marcasite FeTe2: theory against experiment

### Density
| source | value | notes |
|---|---|---|
| DFT-LDA | 8.6 g/cm³ | calculated |
| DFT (PBEsol) | 8.451 g/cm³ | calculated |
| DFT (PBE) | 8.061 g/cm³ | calculated |
| r2SCAN meta-GGA | 8.13 g/cm³ | calculated |
| rev-vdW-DF2 | 8.166 g/cm³ | calculated |
| r²SCAN+rVV10 | 8.23 g/cm³ | calculated |
| lab | 8.094 g/cm³ | frohbergite, X-ray |
| lab | 8.057 g/cm³ | frohbergite, calculated from X-ray cell |
| lab | 8.07 g/cm³ | marcasite, from X-ray cell |
| lab | 8.092 g/cm³ | frohbergite, 298 K, X-ray cell volume |

### Lattice thermal conductivity at 300 K
| source | value | notes |
|---|---|---|
| Boltzmann equation in PET-MAD, on a structure that the potential relaxed and DFT didn't, by the Boltzmann equation in a learned potential | 16.48 W/(m K) | calculated |
| r2SCAN meta-GGA | 18 W/(m K) | calculated |
| Boltzmann equation in r²SCAN | 18.4 W/(m K) | calculated |
| lab | 3.36 W/(m K) | thermal conductivity, polycrystal, 300 K, measured total |